Formula, Space group, System, Method, Remark, Result, expt.
alumotantite (AlTaO4), -, -1% isotropic strain within the (010) plane, PET-MAD-S 1.6 (machine-learned potential), -, volume 9.9 Å³ per atom, unstrained AlTaO4 (Pbcn): volume = 10.06 Å³/atom (diffraction)
Ga8Se5S3, P3m1, -4.5% isotropic strain within the (0001) plane, MACE-MPA-0+D3(BJ) (machine-learned potential), -, "energy relative to the unstrained cell 45.17 meV/atom; mean in-plane stress, positive in tension -7.359 GPa", -
FePt2Ni, P4/mmm, +2% biaxial strain in the (110) plane, GGA-PBEsol, doubtful, density of states within about 0.2 eV of the Fermi level 0.822 states/eV per atom; mean Fermi velocity 3.323 10⁵ m/s, -
AgCrHfS4, P2/m, +0.8% uniaxial strain along [100], GGA-PBE, -, largest spin moment on one atom 3.170 μB, -
PtNi2, I4/mmm, -, rev-vdW-DF2, -, formation energy -0.03 eV per atom, -
ZrVSi2, Pmmm, -, PET-OMAD-S (machine-learned potential), -, formation energy -0.41 eV per atom, -
HgZn3S3Se, P3m1, -, LDA, -, calculated smallest direct gap 0.564 eV, -
KLaGeO4, P4/nmm, -, HSE, -, calculated smallest direct gap 3.475 eV, -
Ba2ZrTiO6, P4/mmm, -0.75% isotropic strain within the (001) plane, MACE-MPA-0 (machine-learned potential), -, "energy relative to the unstrained cell 1.597 meV/atom; mean in-plane stress, positive in tension -2.438 GPa", -
Mg4WSiO8, P3m1, -, MS2, -, density of states within about 0.4 eV of the Fermi level 0.416 states/eV per atom, -
InAl5N6, Cm, uniaxially strained by -1.5% along [100], GGA-PBEsol, -, lattice constant a 16.34 Å; lattice constant b 3.185 Å; lattice constant c 5.135 Å; density 4.147 g/cm³; mean distance to the nearest neighbour 1.900 Å; shortest distance from N to its first shell of neighbours 1.837 Å, -
Sr2ZrSnO6, Amm2, -, MACE-MPA-0 (machine-learned potential), -, bulk modulus 134 GPa, -
MnAu2, I4/mmm, -, vdW-DF-cx, -, calculated band gap 0.00 eV, -
Li7Mg, P-6m2, -, GGA-PBEsol, -, density of states within about 0.2 eV of the Fermi level 0.493 states/eV per atom, -
18R-ZnS, R3m, "under uniaxial strain of +1% in the [0001] direction, other dimensions fixed", WC, -, hole mass (harmonic mean over directions) 0.430 m_e, unstrained ZnS (phase not stated): hole mass = 0.57 m_e (average weighted mass)
InGaNAs, Pmm2, -, PET-OMat-S (machine-learned potential), -, formation energy -0.01 eV per atom, -
NaPt2S3, R-3m, -, r²SCAN, -, density 6.856 g/cm³; mean distance to the nearest neighbour 2.456 Å; lattice constant a 7.069 Å; lattice constant c 17.10 Å; mean distance from the Na site to its 6 nearest neighbours 3.060 Å, -
Ti2NbCN2, Imm2, -, PET-OMAD-S (machine-learned potential), without LO-TO splitting, highest zone-center phonon 683 cm⁻¹, -
GaS, R-3m, -, PBE+D3(BJ), -, calculated smallest direct gap 1.486 eV, "GaS (3-layer polytype, R-3m): band gap = 2.55 eV (film, room-temperature photoluminescence)"
HfZrO4, P-4m2, -, GGA-PBEsol, -, calculated smallest direct gap 4.274 eV, -
Mo2SSe2Te, P3m1, "P3m1 ordering, 23% unlike pairs", rev-vdW-DF2, -, energy relative to the P3m1 order with 8% unlike pairs -2.042 meV/atom, -
Zn4SSeTe2, P-42m, -, r²SCAN, without LO-TO splitting, highest zone-center phonon 267 cm⁻¹, -
WMoNi5Ir, Amm2, on the lattice of WMoRu5Ir, r²SCAN, -, mean distance to the nearest neighbour 2.607 Å; mean distance from the Ni site to its 12 nearest neighbours 2.715 Å, -
NbSTe, F-43m, -, PET-OMat-S (machine-learned potential), -, volume 24.9 Å³ per atom, -